r2SCAN+D3(BJ)-ATM run on monoclinic Na2Al2SSe3 (space group #5) finished: calculated bandgap energy = 3.53 eV
MACE-MPA-0 (machine-learned potential) run on rhombohedral ordered AlAs0.4Sb0.6 (space group #160), using the Ga5As2Sb3 cell parameters finished: lowest zone-center optical phonon frequency (negative if imaginary) = 38.65 cm⁻¹
r2SCAN run on CuZn2BS4 (space group I-4) finished: V/N = 16.7 A^3/atom
vdW-DF-C09 run on Cs6Au4BrCl (space group I4/mmm) finished: calculated bandgap energy = 1.65 eV
PBEsol run on tetragonal Na4OBrI (space group #107) finished: calculated direct band gap = 2.175 eV
PBEsol run on MgZn3Se4 (space group Amm2) finished: calculated bandgap energy = 1.53 eV
r2SCAN+rVV10 run on tetragonal LaPdP (space group #109) finished: average DOS within approximately ±0.2 eV of the Fermi level = 0.356 states/eV per atom
rev-vdW-DF2 run on HfTaAl2 (space group Cmmm) finished: average DOS within approximately ±0.2 eV of the Fermi level = 0.560 states/eV per atom, average electron speed at the Fermi level = 5.030 10⁵ m/s
PET-MAD-S 1.6 (machine-learned potential) run on monoclinic TaW2N3 (space group #8) finished: V/N = 10.4 A^3/atom
TM run on cubic RuRhGa2 (space group #225) finished: average DOS within approximately ±0.2 eV of the Fermi level = 0.276 states/eV per atom
HSE06 run on tetragonal FeRhSi2 (space group #123) finished: V/N = 11.9 A^3/atom
PBEsol run on TaNbV3 (space group Cm), at 6 GPa finished: V/N = 14.5 A^3/atom
r2SCAN run on tetragonal TiZrSb (space group #107) finished: mass density = 7.072 g/cm3, average nearest-neighbour interatomic distance = 2.963 Å, unit cell dimension a = 3.638 Å, lattice constant c = 9.254 Å, average distance from the Zr site to its 10 nearest neighbors = 3.030 Å
rSCAN run on cubic NbCoSi (space group #216) finished: calculated direct band gap = 1.458 eV
PET-OMAD-S (machine-learned potential) run on TiPd2Sn (space group P4/mmm) finished: E_f = -0.58 eV/atom
vdW-DF2 run on tetragonal Y4Au3Li (space group #123) finished: V/N = 24.6 A^3/atom
HSE06 run on cubic LaCu4In (space group #216) finished: calculated bandgap energy = 0.35 eV
HSE06 run on orthorhombic KNaS (space group #62), using the KCuS cell parameters finished: lowest zone-center optical phonon frequency (negative if imaginary) = -119.2 cm⁻¹
sX-LDA run on trigonal NaLi2LaBi2 (space group #164), using the NaLi2LaSb2 cell parameters (remark: doubtful: the gap is so narrow that the bands may be crossed or inverted) finished: calculated bandgap energy = 0.02 eV
TASK run on CuC2N2S2 (space group P-1) (remark: not the ground state) finished: largest single-site spin moment (m_max) = 0.514 μB; vs experimental value: ordered moment = 0.3 μB (for Cu, at 1.4 K, by neutron diffraction, on a powder)
TPSS run on tetragonal PdCu6Zn (space group #123) finished: calculated bandgap energy = 0.00 eV
SOGGA11 run on tetragonal YSc2In2N5 (space group #139) finished: V/N = 12.6 A^3/atom
LDA run on rhombohedral Tl2Ga2S3Se (space group #160) (remark: doubtful: the gap is so narrow that the bands may be crossed or inverted) finished: calculated direct band gap = 0.154 eV
HISS+SOC run on triclinic CaMg3Ta2N6 (space group #1) finished: calculated bandgap energy = 4.66 eV
HSE06 run on hexagonal BaRh3B2 (space group #191), (0001) plane strained biaxially by +2% finished: V/N = 14.3 A^3/atom
r2SCAN run on MgSc3O (space group Pm-3m), +4.5% shear strain between [110] and [001] finished: average nearest-neighbour interatomic distance = 2.415 Å, shortest Sc–X distance (X in the first shell) = 2.240 Å, maximum distance from Sc to its first-shell neighbors = 2.240 Å
MACE-MPA-0 (machine-learned potential) run on monoclinic Ba2YZrO6 (space group #12), (001) plane strained biaxially by -2.4% (remark: without LO-TO splitting) finished: top zone-centre optical mode = 683 cm⁻¹
r2SCAN run on löllingite (FeAs2) (remark: without LO-TO splitting) finished: top zone-centre optical mode = 339 cm⁻¹
PBEsol run on orthorhombic La2Ir2Cu (space group #71) finished: bulk resistivity at room temperature = 38.8 micro-ohm cm
rMS-RPBEl run on Mo3Te5Se (space group R3) finished: hole effective mass mh* harmonically averaged over directions = 0.593 m₀
CAM-B3LYP run on trigonal CaZn2O3 (space group #157) finished: calculated direct band gap = 6.221 eV
PBEsol run on cubic LiRh2Ge (space group #225) finished: bulk resistivity at room temperature = 3.4 micro-ohm cm